Computed values

| formula | symmetry | case | measured | method | remark | net magnetization [μ_B/atom] |
|---|---|---|---|---|---|---|
| Nd-Pd-Ga compound NdPdGa6 | P4/mmm, tetragonal | - | - | GGA-PBEsol | - | 0.4 |
| SrMoF6 (strontium molybdenum fluoride) | R-3, rhombohedral | - | - | r²SCAN | - | 0.2 |
| NaCrTiS4 (sodium chromium titanium sulfide) | Cm, monoclinic | pressurized to 5 GPa | - | HSE | - | 0.4 |
| Mn-Co-Zn compound Mn2CoZn | P4mm, tetragonal | - | - | WC | - | 1.7 |
| M'-gadolinium tantalate | - | -2% equibiaxial strain in (001) | unstrained GdTaO4 (C2/c): saturation moment per atom = 1.147 μB (powder, saturating magnetisation at 2 K and 9 T) | TASK | - | 1.2 |
| Ce3Ni2O6 (cerium nickel oxide) | I4/mmm, tetragonal | - | - | WC | - | 0.1 |
| AuO2F6 | P-1 | at 4 GPa | - | rev-vdW-DF2 | - | 0.1 |
| cobalt(II) oxide | Cmc21, orthorhombic | - | - | PBEsol+SOC | - | 0.0 |
| Cu2Ge3O8 | C2/m, monoclinic | - | - | LDA+U+SOC | not the ground state | 0.2 |
| A15 Fe | Pm-3n | -1.2% biaxial strain in the (001) plane | unstrained Fe (Im-3m): saturation moment per atom = 2.216 μB (near 0 K) | mTASK | - | 2.8 |
| W-Pt-Ni compound WPtNi | P4/nmm, tetragonal | - | - | optB88-vdW+SOC | - | 0.2 |
| Mn2CuAs2O8 | P-1, triclinic | fixed CuZn2As2O8 cell | - | rev-vdW-DF2+U | - | 0.8 |